Q: What does GLLB-SC give for monoclinic yttrium gallium aluminum nitride (YGa$_{2}$AlN$_{4}$) (Pm) ((001) plane strained biaxially by -0.8%)?
A: The calculated band gap is 3.22 eV.

Task: estimate the LDA result for tetragonal sodium bismuth titanate (P4mm) (at a pressure of 8 GPa) (remark: doubtful).
Answer: hole mass (harmonic mean over directions) 1.491 m_e

Q: What does GGA-PBEsol give for tetragonal bismuth scandate (P4mm) (remark: without LO-TO splitting)?
A: The highest zone-center phonon is 606 cm⁻¹.

Q: What does GW (G0W0@PBEsol) give for trigonal ordered MoSe$_{0.5}$Te$_{1.5}$ (P3m1)?
A: The calculated smallest direct gap is 1.124 eV.

Task: estimate the SevenNet-0 (machine-learned potential) result for AlSb (Pmmn) (-1.6% biaxial strain in the (100) plane) (remark: doubtful).
Answer: volume 23.4 Å³ per atom
Measurements on unstrained AlSb (F-43m) find a volume of 28.86 Å³/atom (diffraction).

Q: What does GFN1-xTB (tight binding) give for Ga4SbN3 (P-43m)?
A: The shear modulus (Hill average) is 30.83 GPa, the Young's modulus (Hill average) is 81.78 GPa, the elastic constant C11 is 108.9 GPa, the elastic constant C12 is 63.23 GPa and the elastic constant C44 is 37.69 GPa.

Q: What does PET-OMAD-S (machine-learned potential) give for trigonal NbSi$_{2}$C$_{2}$Sn (P3m1)?
A: The lowest optical phonon at the zone centre (negative if imaginary) is 34.90 cm⁻¹.

Q: What does GGA-PBE give for tetragonal vanadium chromium ruthenium boride (V$_{5}$CrRu$_{10}$B$_{4}$) (P4/m)?
A: The magnetic moment is 0.04 μB per atom.

Q: What does MACE-MPA-0 (machine-learned potential) give for monoclinic titanium ruthenium oxide (TiRu$_{3}$O$_{8}$) (C2/m)?
A: The volume is 10.9 Å³ per atom.

Q: What does B3PW91 give for NaCl-type potassium bromide?
A: The calculated band gap is 6.19 eV.
Experiment gives KBr (Fm-3m) a band gap of 7.4 eV.

Q: What does r²SCAN give for monoclinic ruthenium cobalt nickel silicide (RuCo$_{2}$NiSi$_{8}$) (Cm)?
A: The volume is 13.2 Å³ per atom.

Q: What does GGA-PBE give for monoclinic Al$_{6}$GaInN$_{8}$ (C2/m, monoclinic) (remark: doubtful: it includes the strain energy of another functional's geometry)?
A: The formation energy is -0.92 eV per atom.